{"compound": "WPt5", "space_group": "P4/mmm", "system": "on the lattice of CrPt5", "method": "r2SCAN+SOC", "mean density of states in a window of roughly ±0.2 eV centred on E_F [states/eV per atom]": 1.046}
{"compound": "CaGaAsO", "space_group": "P6_3mc", "method": "HISS", "calculated energy band gap [eV]": 2.83}
{"compound": "TaNbZr2Ti4As4", "space_group": "Amm2", "method": "MACE-MPA-0 (machine-learned potential)", "mean atomic volume [A^3/atom]": 16.7}
{"compound": "C4H7I2NS2", "space_group": "Cc", "system": "+1.6% uniaxial strain along [010]", "method": "HSE", "calculated energy band gap [eV]": 3.18}
{"compound": "Nb3SnS5Se3", "space_group": "P3m1", "system": "at 1 GPa", "method": "GFN1-xTB (tight binding)", "remark": "doubtful: it relaxed to a cell whose proportions differ from the given one's by over 8%", "calculated energy band gap [eV]": 0.00}
{"compound": "SrK6F8", "space_group": "R-3", "method": "PET-MAD-S 1.6 (machine-learned potential)", "min. optical phonon freq. at Γ (imag. as negative) [1/cm]": 51.62}
{"compound": "Hf4Fe4Cu2Rh2AlIn3", "space_group": "Fmm2", "system": "-0.5% biaxial strain in the (001) plane", "method": "r²SCAN", "net spin moment [μB per atom]": 0.19}
{"compound": "W2MoSe6", "space_group": "P-6m2", "system": "-0.75% biaxial strain in the (0001) plane", "method": "HSE06+D3", "out-of-plane strain ε_⊥ for the (0001) orientation [%]": 0.252}
{"compound": "Ba3SrFe2O6", "space_group": "C2", "method": "LDA", "mean density of states in a window of roughly ±0.4 eV centred on E_F [states/eV per atom]": 0.479, "spin polarisation near the Fermi level [%]": -79.87, "largest local magnetic moment (spin contribution) [Bohr magnetons]": 2.812}
{"compound": "ZrGe2", "space_group": "P4/nmm", "method": "HSE", "remark": "doubtful: it includes the strain energy of another functional's geometry", "energy relative to the P6222 phase [meV per atom]": 163.3}
{"compound": "Co2PdGeSi2", "space_group": "P4/mmm", "method": "GGA-PBEsol", "power reflection coefficient at 589 nm [%]": 53.08, "optical constant n at 589 nm": 2.395, "k at 589 nm": 2.982, "optical constant n at 193 nm": 1.983, "k at 193 nm": 2.925}
{"compound": "SrCu2O2", "space_group": "I4_1/amd", "method": "HSE", "lattice parameter a [angstrom]": 5.511, "c-axis lattice parameter [angstrom]": 9.834, "D_calc [g/cm3]": 5.487, "mean nearest-neighbor separation [angstrom]": 1.968, "experiment": "a = 5.48, c = 9.82 Å, density = 5.54 g/cm³ (single crystal, X-ray density, X-ray diffraction)"}
{"compound": "Nb2VNi", "space_group": "Ama2", "system": "-1.6% uniaxial strain along [010]", "method": "GGA-PBEsol", "mean density of states in a window of roughly ±0.2 eV centred on E_F [states/eV per atom]": 1.330, "energy relative to the unstrained structure [meV per atom]": 2.408, "longitudinal stress in uniaxial tension (+) or compression (−) [GPa]": -3.361}
{"compound": "tetragonal LaVO4", "space_group": "I41/amd", "system": "+2% uniaxial strain along [100], other dimensions held", "method": "SOGGA", "remark": "doubtful", "hole conductivity effective mass (directional harmonic mean) [m_0]": 1.462}
{"compound": "IF5", "space_group": "Cmc2_1", "system": "+1% biaxial strain in the (001) plane", "method": "HSE06+BSE", "E_b^exc of the direct-exciton ground state [eV]": 2.951, "lowest bright exciton energy [eV]": 3.657, "refractive index n at 589 nm with electron-hole interaction": 1.602}
{"compound": "B7N5P2", "space_group": "R3m", "system": "+1.5% biaxial strain in the (11-20) plane", "method": "BEEF-vdW", "mean density of states in a window of roughly ±0.4 eV centred on E_F [states/eV per atom]": 0.052}